GGA-PBEsol predicts that a (110) film of AuMg (about 9 Å thick, with Ag for the outermost Au) has a density of electronic states g(E) within roughly 0.2 eV on either side of the Fermi level of 0.382 states/eV per atom.

GGA-PBEsol predicts that CdS (I4/mmm, #139) (+3% biaxial strain in the (001) plane) has a lattice parameter a of 3.937 Å and a length of lattice vector c of 5.290 Å.

MACE-MPA-0 (machine-learned potential) gives Ni₂Pd (I4/mmm, #139) (remark: without LO-TO splitting) a highest Γ-point phonon frequency of 241 cm^-1.

GFN1-xTB (tight binding) gives Ga₂MgO₄ (R3m, #160) an average volume per atom of 10.8 Å3/atom.

SCAN gives N_Al[0] in AlN (36-atom supercell) a calculated largest eigenvalue gap in the neighborhood of the Fermi level of 1.948 eV and a calculated energy separation between the highest filled and lowest empty states of 1.324 eV. Experimentally, undoped AlN (wurtzite, P63mc) has a band gap of 5.9 eV (300 K).

r²SCAN predicts that V_Pt[0] in PtTiSi (F-43m, #216) (relative to the pure elements, supercell of 24 atoms) (remark: doubtful: it includes the strain energy of another functional's geometry) has a formation energy of 4.01 eV.

revTPSS gives a (110)-oriented SnMgP₂ surface (I-42d, #122) (slab thickness = 8.4 Å) an E_vac − E_CBM of 4.30 eV.

LDA gives IrMoO5 (Pm) an average volume per atom of 12.6 Å3/atom.

GGA-PBEsol predicts that a (010)-oriented ordered Sn₀.₅Ge₀.₅N surface (Ima2, #46) (slab thickness = 7.7 Å) has an ionization energy of 4.74 eV.

SevenNet-l3i5 (machine-learned potential) gives Mn₂ThGe₂ (I4/mmm, #139) (remark: without LO-TO splitting) a highest Γ-point phonon frequency of 217 cm^-1.

GGA-PBEsol predicts that a (100)-oriented CdLaCsN₂ surface (Cmc2₁, #36) (slab thickness = 3.7 Å) has an E_vac − E_CBM of 1.38 eV.

GGA-PBEsol predicts that the (100) surface of CdBe4Se5 (I-4m2) (3.7 Å film) has a specific surface energy of 0.41 J/m^2.

HSE06@PBE gives an atomically thin sheet of Re₃S₄Cl (P-1, #2) (1-layer-thick film) an ionization energy of 7.19 eV.

GGA-PBEsol predicts that ordered PtGe₀.₂₅Si₀.₇₅ (Pm, #6) has a lattice parameter a of 5.629 Å, a b-axis lattice constant of 3.623 Å and a length of lattice vector c of 5.972 Å.

GGA-PBE predicts that PdSeS (Pca2₁, #29) has an average volume per atom of 23.2 Å3/atom.

r²SCAN predicts that In₃PAsSb (Imm2, #44) has a lattice parameter a of 4.386 Å, a b-axis lattice constant of 4.387 Å, a length of lattice vector c of 18.49 Å, a density of 5.340 g/cc, a mean nearest-neighbor separation of 2.652 Å and a smallest interatomic separation of 2.602 Å.

GGA-PBEsol gives V_Mo[0] (next to 1 Ge and 9 Si) in Mo₃GeSi₅ (Fmm2, #42) (27-atom supercell) (remark: doubtful: the average over energy may be far from the value at the Fermi level itself, and can even change the other way) a density of electronic states g(E) within roughly 0.4 eV on either side of the Fermi level of 0.157 states/eV per atom.

GGA-PBE predicts that TiZrGe₂Si₂ (C2, #5) has a density of electronic states g(E) within roughly 0.2 eV on either side of the Fermi level of 0.346 states/eV per atom.

GGA-PBE gives Sn substituting for As in In4P3As (Amm2) (1 in 4) a lattice parameter a of 4.226 Å, a b-axis lattice constant of 8.549 Å, a length of lattice vector c of 12.14 Å, an average distance from the impurity site to the 4 nearest atoms of 2.762 Å and a relative variation of the volume per atom of 1.411 %.

r²SCAN+D3(BJ) predicts that 1T-HfS₂ (P-3m1, #164) has a lattice parameter a of 3.620 Å and a length of lattice vector c of 5.865 Å. Experimentally, it has a = 3.63, c = 5.854 Å (1T).

GGA-PBEsol predicts that ordered Ge₁.₅Si₁.₅N₄ (R-3m, #166) has a lattice parameter a of 5.654 Å and a length of lattice vector c of 13.84 Å.

GGA-PBEsol gives Al₂GaSb₃ (P3m1, #156) a calculated E_g (direct) of 0.498 eV.

MS2 gives Ag_Ni (next to 4 Ni, 3 Pt and 3 Si) in Ni₅Pt₂IrSi₄ (P3m1, #156) (with 20% silver) a density of electronic states g(E) within roughly 0.4 eV on either side of the Fermi level of 0.381 states/eV per atom.

HSEsol predicts that an atomically thin sheet of ordered GeTe₀.₇₅Se₀.₂₅ has an E_vac − E_CBM of 3.33 eV.